MgCu2O3 (space group Pmmn) by PBE → mean atomic volume 10.5 Å³/atom; vs observed: volume 9.94 Å³/atom (diffraction)